Computed values

Zr4Nb4Sn3Ge in Amm2
functional: r²SCAN
volume: 20.6 Å³ per atom

KBrF2 in P63/mmc
functional: BEEF-vdW
volume: 26.0 Å³ per atom

K2CaIBr3 in Cm
functional: MS0
volume: 35.9 Å³ per atom

Ti3InN in Pm-3m
functional: rVV10
volume: 15.0 Å³ per atom

In3Al2N2P3 in R3m
functional: TM
volume: 19.1 Å³ per atom

SrHN in Cmcm
functional: PET-MAD-S 1.6 (machine-learned potential)
volume: 15.0 Å³ per atom

NbMoSi2 in Imm2
functional: PBEsol
volume: 15.7 Å³ per atom

Ca3Ag2Zn2P4 in P-3m1
functional: HISS
volume: 20.4 Å³ per atom

NiPdSn in I4/mmm
functional: r2SCAN+rVV10
volume: 15.8 Å³ per atom

CdZn3SeS3 in Amm2
functional: PET-MAD-S 1.6 (machine-learned potential)
volume: 21.7 Å³ per atom

MgAg2TiSe4 in I-4
functional: PBEsol
volume: 25.3 Å³ per atom

In2Se3 in Cm
functional: r2SCAN+D3(BJ)
volume: 26.1 Å³ per atom
lab value: In2Se3 (R-3m): volume 27.85 Å³/atom (diffraction)

Co2SiGe2 in P-3m1
functional: BLYP
volume: 14.3 Å³ per atom

V8Au in I4/mmm, -2% equibiaxial strain in (001)
functional: PET-OMat-S (machine-learned potential)
volume: 13.7 Å³ per atom

CdP2 in Pna21
functional: PET-OMAD-S (machine-learned potential)
volume: 22.8 Å³ per atom
lab value: volume 23.07 Å³/atom (diffraction)

ZnCd3Te4 in P-43m
functional: PET-OMat-S+D3(BJ) (machine-learned potential)
volume: 33.0 Å³ per atom

AgAlSeS in Cc
functional: MACE-MPA-0 (machine-learned potential)
volume: 23.6 Å³ per atom

Ge3BiGaTe6 in R3m
functional: r2SCAN+rVV10
volume: 28.6 Å³ per atom

Sc2CoAl8 in P4/mmm
functional: OFR2
volume: 16.2 Å³ per atom

TaW2VP4 in C2
functional: PBEsol
volume: 14.2 Å³ per atom

MgHgZn2Se4 in R3m
functional: r²SCAN
volume: 25.2 Å³ per atom

AlSnTe3 in P-31m
functional: r2SCAN+rVV10+SOC
volume: 32.3 Å³ per atom

GaNbF6 in Fm-3m
functional: HSE06
volume: 23.6 Å³ per atom

Cu2SiS3 in Cmc21, +1.5% equibiaxial strain in (010)
functional: r2SCAN-L
volume: 17.8 Å³ per atom